At the PET-OMat-S (machine-learned potential) level, Sc$_3$BSn (Pm-3m) shows a cell volume per atom of 20 Å^3/atom. Experiment gives it a volume of 19.10 Å³/atom (diffraction).
At the r²SCAN level, AgCuAl2 (Pmm2) (+3% uniaxial strain along [001]) shows a cell volume per atom of 15 Å^3/atom.
At the MACE-MPA-0 (machine-learned potential) level, the hafnium zirconium titanium oxide Hf$_2$ZrTiO$_8$ (Pmm2) (at 1.5 GPa) shows a cell volume per atom of 11 Å^3/atom.
According to LDA, LiSbTe$_2$ (C2) has a cell volume per atom of 27 Å^3/atom.
According to GGA-PBEsol, rutile SnO$_2$ (started as rutile) has a cell volume per atom of 12 Å^3/atom. Experiment gives it a volume of 11.92 Å³/atom (diffraction).
According to LDA, ordered SnS$_{1.25}$Se$_{0.75}$ (Cm) has a cell volume per atom of 24 Å^3/atom.
According to PET-OMAD-S (machine-learned potential), the yttrium scandium indium nitride YSc$_2$InN$_4$ (I-4m2) has a cell volume per atom of 12 Å^3/atom.
According to MACE-MPA-0 (machine-learned potential), PdO (F-43m) has a cell volume per atom of 15 Å^3/atom. Measurements on PdO (P42/mmc) find a volume of 12.23 Å³/atom (diffraction).
At the GFN1-xTB (tight binding) level, 3R-WS2 (R3m) shows a cell volume per atom of 17 Å^3/atom. As measured, it has a volume of 17.74 Å³/atom (diffraction).
According to MACE-MPA-0 (machine-learned potential), chalcopyrite BeSiN2 (I-42d) (-0.8% uniaxial strain along [001]) has a cell volume per atom of 8 Å^3/atom. As measured, unstrained BeSiN2 (Pna21) has a volume of 8.36 Å³/atom (diffraction).
At the MACE-MPA-0+D3(BJ) (machine-learned potential) level, In$_4$Te$_2$SeS (P3m1) (P3m1 order with 0% unlike pairs) shows a cell volume per atom of 32 Å^3/atom.
According to GGA-PBEsol, Zr4Nb2C3N3 (P-3m1) has a cell volume per atom of 12 Å^3/atom.
According to PET-OMat-S (machine-learned potential), HfZrVRe$_3$ intermetallic (P6$_3$mc) (+1.5% biaxial strain in the (0001) plane) has a cell volume per atom of 17 Å^3/atom.
According to r²SCAN, ScInP2 (P4/mmm) has a cell volume per atom of 20 Å^3/atom.
According to GGA-PBEsol, the lanthanum iron tin sulfide La$_2$FeSnS$_6$ (Fm-3m) has a cell volume per atom of 21 Å^3/atom.
According to GGA-PBEsol, the tantalum vanadium oxide TaVO$_5$ (Pm) has a cell volume per atom of 12 Å^3/atom. Measurements on TaVO5 (Pnma) find a volume of 16.19 Å³/atom (diffraction).
According to GGA-PBEsol, the niobium carbide Nb$_3$C$_2$ (P6$_3$/mmc) has a cell volume per atom of 13 Å^3/atom.
At the Tersoff (force field) level, 4H-Ge (P63/mmc) shows a cell volume per atom of 23 Å^3/atom. When Ge (Fd-3m) is measured, the volume is 22.63 Å³/atom (diffraction).
At the GGA-PBEsol level, Al$_3$BiAsSb (P3m1) shows a cell volume per atom of 28 Å^3/atom.
According to PBEsol+D3(BJ), In$_7$P$_4$As$_3$ (Cm) has a cell volume per atom of 26 Å^3/atom.
At the GGA-PBEsol level, InBSb2 (R3m) shows a cell volume per atom of 25 Å^3/atom.
According to LDA, the gold manganese vanadium oxide AuMn$_2$VO$_4$ (Pmmm) has a cell volume per atom of 11 Å^3/atom.
At the r²SCAN+rVV10 level, ordered Si$_{0.5}$Ge$_{0.5}$ (Pmma) (-1.2% biaxial strain in the (100) plane) shows a cell volume per atom of 21 Å^3/atom.
At the PET-OMat-S (machine-learned potential) level, ordered Sn$_{0.25}$Ge$_{0.75}$ (P-4m2) (+1% uniaxial strain along [110]) shows a cell volume per atom of 27 Å^3/atom.
At the GGA-PBEsol level, the cadmium magnesium cobalt oxide Cd$_3$MgCo$_2$O$_6$ (P31m) (remark: not the ground state) shows a cell volume per atom of 14 Å^3/atom.
At the GGA-PBE level, rutile GeO2 (P42/mnm) (-1% biaxial strain in the (001) plane) shows a cell volume per atom of 10 Å^3/atom. Measurements on unstrained GeO2 (P42/mnm) find a volume of 9.22 Å³/atom (diffraction).
At the GGA-PBEsol level, LiNbO3-type MnSnO$_3$ shows a cell volume per atom of 12 Å^3/atom. When MnSnO3 (R-3) is measured, the volume is 12.02 Å³/atom (diffraction).
At the PET-OMat-S (machine-learned potential) level, Al$_2$NP (P3m1) shows a cell volume per atom of 15 Å^3/atom.
At the PET-OMAD-S (machine-learned potential) level, Ti$_3$Ta$_3$Ru$_4$Cu$_2$ intermetallic (P-3m1) (+2.4% biaxial strain in the (0001) plane) shows a cell volume per atom of 15 Å^3/atom.
At the SevenNet-l3i5 (machine-learned potential) level, rock-salt HfN (Fm-3m) (+1.5% biaxial strain in the (001) plane) shows a cell volume per atom of 12 Å^3/atom. As measured, unstrained HfN (Fm-3m) has a volume of 11.53 Å³/atom (diffraction).
According to GGA-PBEsol, Cs$_4$NiAs$_2$Cl$_{12}$ (R-3m) has a cell volume per atom of 28 Å^3/atom.
At the PBE+D3(BJ) level, the tin bismuth sulfide SnBi$_2$S$_6$ (R3) (+2% biaxial strain in the (0001) plane) shows a cell volume per atom of 26 Å^3/atom.